Crystal & Space group & System & Functional & Remark & Calculated bandgap [eV] & experiment \\
\hline
chalcopyrite CuGaTe$_2$ & - & under uniaxial strain of +1.5% in the [001] direction & rVV10 & doubtful: the result may owe much to the strain of another method's geometry & 0.21 & unstrained CuGaTe2 (chalcopyrite, I-42d): band gap 1.24 eV \\
Hf$_2$N$_2$S & P$\bar{3}$m1, #164 & - & HSE & - & 1.46 & - \\
MgInAlO4 & R3m & - & r²SCAN & - & 3.30 & - \\
Cs2PtI6 & Fm-3m & - & GGA-PBEsol & - & 0.36 & optical gap 1.3 eV (powder, UV-vis-NIR with integrating sphere) \\
alpha-Si$_3$N$_4$ & - & strained +2.25% in shear between [0001] and [11$\bar{2}$0] & GGA-PBEsol & - & 4.50 & unstrained Si3N4 (P31c): optical gap 5.6 eV (powder, diffuse reflectance edge) \\
CuAg & Fd$\bar{3}$m, #227 & same cell size and shape as PdAg & HSE & - & 0.00 & - \\
K2PtSe2 & Immm & - & CAM-B3LYP & - & 4.96 & - \\
Fr$_2$KInH$_2$F$_4$ & I4/mmm, #139 & same cell size and shape as Fr$_2$KBiH$_2$F$_4$ & HSE & - & 5.89 & - \\
dehydroxylated pyrophyllite (Al$_2$Si$_4$O$_{11}$) & P$\bar{1}$, #2 & under biaxial strain of +2.25% in the (001) plane, other dimensions fixed & HSE06+D3(BJ) & - & 6.01 & - \\
KBiNb$_2$O$_6$ & P4mm, #99 & - & HSE & - & 0.00 & - \\
Rh$_3$Al & Pm$\bar{3}$m, #221 & - & vdW-DF2 & - & 0.00 & - \\
PdCaF$_6$ & R$\bar{3}$, #148 & - & LDA & - & 2.12 & - \\